First-principles data

Cu3FeNi2O6 (space group C2/m) by PBE+U => average volume per atom 11.4 Å³ per atom
TaNbCo6 (space group P4/mmm), +0.8% [001] uniaxial strain by PW91 => mean density of states in a window of roughly ±0.2 eV centred on E_F 1.058 states/eV per atom
Zn8S5Se3 (space group P3m1), (0001) plane strained biaxially by +3% by PET-OMat-S+D3(BJ) (machine-learned potential) => average volume per atom 21.5 Å³ per atom
MoSeTe (space group P-6m2), +2% biaxial strain in the (0001) plane, other dimensions held by rev-vdW-DF2 => min. optical phonon freq. at Γ (imag. as negative) 22.66 cm⁻¹
chalcopyrite magnesium silicon nitride by PBE0@PBE => theoretical energy band gap 5.44 eV; vs experiment: MgSiN2 (Pna21): band gap = 5.6 eV (X-ray emission and absorption)
Ga4TeSe2S (space group P3m1), -0.5% [11-20] uniaxial strain by PBE+D3(BJ) => unit-cell parameter a 3.815 Å, c-axis lattice parameter 16.01 Å, density ρ 4.925 g/cm3, average nearest-neighbour interatomic distance 2.470 Å, distance from gallium to the closest atom in its first coordination shell 2.416 Å, longest Ga–neighbour distance in the first coordination sphere 2.610 Å
niobium-tin (space group P6_3/mmc) by DFT (PBEsol) => average volume per atom 18.4 Å³ per atom; vs experiment: Nb3Sn (Pm-3n): volume = 18.64 Å³/atom (diffraction)
GaAl2N3 (space group Cm), (010) plane strained biaxially by +1.5% by GLLB-SC => theoretical energy band gap 4.97 eV; vs experiment: GaAl2N3 (alloy, P63mc): band gap = 4.87 eV (film, optical transmittance and reflectance)
Ta3NbO10 (space group Amm2), +0.5% [100] uniaxial strain by hybrid DFT (HSE06) => theoretical direct gap E_g,dir 4.231 eV
brookite (titanium dioxide), (010) plane strained biaxially by +1.6% by PBE0 => theoretical energy band gap 4.62 eV; vs experiment: unstrained TiO2 (brookite, Pbca): band gap = 3.2 eV (direct)
PbSiGeC (space group R3m) by WC => theoretical energy band gap 0.00 eV
B1 sodium bromide, (001) plane strained biaxially by +4.5% by r2SCAN+D4 => energy relative to the unstrained structure 12.25 meV per atom, mean biaxial stress (tension positive) 1.947 GPa
SnSi4Ge5 (space group I-4m2), (001) plane strained biaxially by -2.4% by PET-OMat-S (machine-learned potential) => min. optical phonon freq. at Γ (imag. as negative) 51.58 cm⁻¹
CdPbO2, nanosheet, in-plane ε_xx = ε_yy = +1% by PBE+D3 (remark: doubtful) => E_vac − E_CBM 2.36 eV
CeY (space group R-3m) by DFT (PBEsol) => theoretical energy band gap 0.00 eV
cadmium antimonide (space group Pbca), (001) plane strained biaxially by +1.5% by DFT (LDA) => energy relative to the unstrained structure 3.190 meV per atom, mean biaxial stress (tension positive) 1.305 GPa
thallium(I) oxide, nanosheet, in-plane ε_xx = ε_yy = -1.5% by PBE+SOC => ionization energy 4.62 eV
NbCrN2 (space group P4/mmm), -3% uniaxial strain along [100] by hybrid DFT (HSE06) => largest local spin magnetic moment μ_spin 2.928 μ_B
zinc-blende GaAs (space group F-43m), +4.5% shear strain between [110] and [001] by PBE+D3 => min. optical phonon freq. at Γ (imag. as negative) 256.6 cm⁻¹
SnSi3 (space group P3m1) by DFT (PBE) (remark: without LO-TO splitting) => highest optical phonon frequency at Γ 449 cm⁻¹
hcp Li (space group P63/mmc), +3.6% shear strain between [11-20] and [1-100] by MEAM (force field) => energy relative to the unstrained structure 0.375 meV per atom, tangential stress 0.157 GPa
InGaAlP3 (space group P3m1) by PET-OMat-S (machine-learned potential) (remark: without LO-TO splitting) => highest optical phonon frequency at Γ 423 cm⁻¹
In3Ga (space group Fm-3m) by DFT (PBE) => E_form 0.04 eV per atom
NbWO4 (space group P2_1/c) by SCAN => theoretical energy band gap 0.00 eV